When monoclinic indium orthotantalate is calculated with optB86b-vdW, the ΔE_f is -2.52 eV atom⁻¹.
We ran PBE+D3 on Co2Na7O6 (space group C2/c) and found that its spin moment per Co atom is 2.34 μ_B and its spin moment per O atom is 0.26 μ_B.
Measurements on Bi2PbS4 (Pnma) find a volume of 25.19 Å³/atom (diffraction). We ran MS2 on galenobismutite (Bi2PbS4) and found that its volume per atom is 24.9 Å3/atom.
Experiment gives TiS3 (P21/m) a volume of 18.12 Å³/atom (293 K, diffraction). We ran revPBE+D3 on TiS3 (space group P21/m) and found that its volume per atom is 17.1 Å3/atom.